1. Ga2O3 (Pbcn): PBEsol calculated smallest direct gap 2.594 eV [observed: Ga2O3 (β, monoclinic, C2/m): smallest direct gap 4.76 eV]
2. MnPS3 (C2/m), +1.6% equibiaxial strain in (001): HSE06 calculated smallest direct gap 2.904 eV, largest spin moment on one atom 4.461 μB [observed: unstrained MnPS3 (monoclinic layered, antiferromagnetic, C2/m): ordered moment 4.43 μB (for Mn, neutron powder diffraction); unstrained MnPS3 (monoclinic, C2/m): band gap 3.0 eV]
3. GaAlPSb (Pmm2), +2% equibiaxial strain in (010): PBE0 (remark: doubtful: the step to a band edge, which was taken from another method's bands, may not hold here) calculated smallest direct gap 1.507 eV
4. YInN2 (P4/mmm), lattice fixed to that of YScN2: rSCAN calculated smallest direct gap 0.285 eV
5. Mo4S3Se2Te3 (Pm), +1% biaxial strain in the (001) plane: HSE06@PBE calculated smallest direct gap 1.390 eV
6. In3Al2GaP3As3 (Cm): PBE+D3 calculated smallest direct gap 1.032 eV
7. MgZnO2 (P-4m2), -0.75% biaxial strain in the (001) plane: GW (G0W0 from PBE) calculated smallest direct gap 3.596 eV [observed: MgZnO2 (alloy, P63mc): band gap 4.5 eV (film)]
8. ε-FeSi (P213), external pressure of 16 GPa: GW (G0W0 from PBE) (remark: doubtful: the step to a band edge, which was taken from another method's bands, may not hold here) calculated smallest direct gap 0.188 eV [observed: FeSi (cubic FeSi (B20), P213) at ambient pressure: smallest direct gap 0.07 eV (single crystal, 7 K, spectroscopic ellipsometry)]
9. HfSiC2 (P3m1): HSE06 calculated smallest direct gap 1.647 eV
10. B6N5P (R3), -2.4% equibiaxial strain in (0001): PBE calculated smallest direct gap 3.659 eV
11. Cd2SeTe (P-4m2): PBE0@PBE calculated smallest direct gap 1.994 eV
12. NaGaSe2 (I4/mcm): HSE06@PBE calculated smallest direct gap 2.578 eV
13. PbSe, sheet, +1.2% biaxial strain in its plane: optB88-vdW calculated smallest direct gap 1.436 eV
14. cubic ZrOS: PW91 calculated smallest direct gap 3.030 eV
15. Zr2Si3C5 (P3m1): HSE06@PBE calculated smallest direct gap 1.699 eV
16. CdBe3S3Se (P3m1): PBEsol calculated smallest direct gap 2.083 eV